First-principles data

compound	symmetry	case	functional	V/N [Å3/atom]	experiment
CaO3Zn2	No. 156	-	PBEsol	13.5	-
ordered Cs0.5Rb0.5CuF3	No. 97	at a pressure of 6 GPa	HSE06	14.0	-
LiAgCrO4	I-4	-	PET-OMAD-S (machine-learned potential)	14.3	-
Al6CaMn	No. 123	-	LDA	18.1	-
molybdic anhydride-II	No. 11	-	vdW-DF-C09	12.1	MoO3 (Pnma): volume = 12.69 Å³/atom (diffraction)
Zr4N5	C2/m	-	MACE-MPA-0 (machine-learned potential)	13.3	-
elpasolite Cs2F6GaK	-	uniaxial strain ∥ [001]: +2%	HSE06	18.8	-
AuC2Na	No. 123	(001) plane strained biaxially by -1%	PET-MAD-S 1.6 (machine-learned potential)	17.6	-